Crystal & Symmetry & Case & Method & Remark & Result & experiment \\
\hline
Al$_8$CuIr$_3$ & P422 & - & PET-OMAD-S (machine-learned potential) & - & E$_f$ -0.49 eV atom⁻¹ & - \\
YCo$_2$SiSb & I4mm & - & PBEsol & - & mean density of states in a window of roughly ±0.2 eV centred on E$_F$ 0.713 states/eV per atom; spin polarization near E$_F$ 34.40 %; largest on-site spin moment 0.437 μB & - \\
CoPd3 & P4/mmm & -1% biaxial strain in the (001) plane & PBEsol+SOC & - & total magnetic moment per atom 0.69 μB per atom & unstrained CoPd3 (phase not stated): saturation moment per atom = 0.85 μB (extrapolated to 0 K and infinite field, magnetic induction) \\
BaS$_3$ & Aea2 & -2.4% uniaxial strain along [010] & DD-PBE0+SOC & - & calculated minimum direct energy gap 2.663 eV & BaS3 (P-421m): optical gap = 2.6 eV (give or take 0.1, at room temperature, from a Tauc plot of transmittance, on a polycrystalline film) \\
Y$_2$AgO$_2$ & Fmmm & - & PBEsol & - & atomic volume 17.7 Å³ per atom & - \\
LiHgBiF$_6$ & P3 & +1% uniaxial strain along [0001], other dimensions held & PBEsol & without LO-TO splitting & top zone-centre optical mode 403 cm⁻¹ & - \\
MoAuAl & I4mm & on the lattice of NbAuAl & PBEsol & - & basal-plane ρλ 8.392 10⁻¹⁶ Ω m²; ρ$_0$ × λ (∥ c) 22.80 10⁻¹⁶ Ω m² & - \\
TaPt2S5Te & Cm & - & r2SCAN+D3(BJ) & - & mean density of states in a window of roughly ±0.4 eV centred on E$_F$ 0.239 states/eV per atom; maximum phonon frequency at Γ (simulation cell) 389.3 cm⁻¹ & - \\
Pt$_2$GeO$_6$ & C2/m & - & TM & - & effective mass of electrons 0.89 m0 & - \\
CaS2 & Immm & - & B3PW91 & - & calculated energy band gap 1.65 eV & - \\
SrMg$_2$AsP & P3m1 & 1 + 1 superlattice & SOGGA & - & bulk modulus K 55 GPa & - \\
Y2Sc2GaN5 & Immm & - & PET-OMAD-S (machine-learned potential) & - & atomic volume 12.2 Å³ per atom & - \\
L21 MnCo$_2$Ge & - & - & r2SCAN & - & total magnetic moment per atom 1.26 μB per atom & saturation moment per atom = 1.232 μB \\
NaLiS$_2$ & P$\bar{6}$m2 & - & TPSS & - & directionally averaged hole effective mass (harmonic mean) 0.895 m0 & - \\
CsNa$_4$Cl$_5$ & Immm & - & PBEsol & without LO-TO splitting & top zone-centre optical mode 224 cm⁻¹ & - \\
NaAgCdSnS$_4$ & I$\bar{4}$ & on the lattice of NaAgZnSnS4 & r2SCAN & without LO-TO splitting & top zone-centre optical mode 375 cm⁻¹ & - \\
wurtzite CdTe & P63mc & +3% biaxial strain in the (11-20) plane & GLLB-SC & - & calculated energy band gap 0.98 eV & CdTe (wurtzite, P63mc): band gap = 1.53 eV (nanostructure, micro-photoluminescence) \\
LiO & Pnma & - & PBEsol & doubtful & average κ$_L$ at room temperature 6.226 W m-1 K-1; average lattice thermal conductivity of the isotopically pure crystal at room temperature 6.245 W m-1 K-1 & - \\
fergusonite LuTaO$_4$ & C2/c & -1.6% biaxial strain in the (001) plane & HSE06 & - & calculated energy band gap 5.64 eV & - \\
Cu$_2$In & C2/c & +2.4% biaxial strain in the (010) plane & r2SCAN & without LO-TO splitting & top zone-centre optical mode 194 cm⁻¹ & - \\
Ag$_2$ZnHfTe$_4$ & I$\bar{4}$ & - & r2SCAN & without LO-TO splitting & top zone-centre optical mode 185 cm⁻¹ & - \\
wolframite-type NiMoO$_4$ & - & +1% biaxial strain in the (010) plane & r2SCAN & not the ground state & largest on-site spin moment 1.654 μB; E(ε) − E(0) 1.871 meV atom⁻¹; mean in-plane stress (negative in compression) 2.823 GPa & unstrained NiMoO4 (C2/m): ordered moment = 1.62 μB (for Ni, 1.5 K, neutron powder diffraction) \\
kesterite Ag$_2$ZnSiS$_4$ & - & - & SevenNet-0 (machine-learned potential) & - & atomic volume 21.4 Å³ per atom & - \\
Heusler Co$_2$MnGa & - & +4.5% uniaxial strain along [111] & PBEsol & without LO-TO splitting & top zone-centre optical mode 273 cm⁻¹ & Co2MnGa (Fm-3m): highest zone-centre phonon = 260 cm⁻¹ (film, room-temperature infrared reflectance and transmittance) \\